La₂PSe (P4/mmm, no. 123)
functional: DFT-r2SCAN
computed band gap: 0.0 eV

BaSrPdAl (R3m, no. 160)
functional: HSEsol
computed band gap: 0.0 eV

hexagonal ZnTe (P6₃mc, no. 186), under +1.8% shear between [1-100] and [11-20]
functional: vdW-DF3-opt1
computed band gap: 1.1 eV
expt.: ZnTe (P63mc): band gap 2.3 eV (nanostructure, micro-photoluminescence of single nanowires at room temperature)

In₂Br₄ICl (Cm, no. 8), constrained to the Sc₂Br₄ICl lattice
functional: DD-r²SCANH
computed band gap: 4.6 eV

RbK₃Zn₂Se₄ (Cm, no. 8)
functional: DFT (LDA)
computed band gap: 2.2 eV

ZrTiCo₂Cu₂In₂ (P-4m2, no. 115), +1.6% isotropic strain within the (110) plane
functional: HSE12s+SOC
computed band gap: 0.0 eV

ZnIn₂SnP₄ (I-42m, no. 121)
functional: DFT-HSE06
computed band gap: 1.5 eV

LuCuOS (R-3m)
functional: DFT-HSE06
computed band gap: 2.6 eV

Ag₂HgSnS₂TeSe (P1, no. 1)
functional: r²SCANh
computed band gap: 0.5 eV

CaZr2Ir2 (I4/mmm), +1.5% biaxial strain in the (001) plane
functional: DFT (LDA)
computed band gap: 0.0 eV

GaAlPAs (R3m, no. 160)
functional: DFT-HSE06
computed band gap: 2.1 eV

Ba₂GaNbO₆ (Fm-3m, no. 225), +3% equibiaxial strain in (111), other strain components zero
functional: r²SCAN+D3(BJ)-ATM
computed band gap: 3.5 eV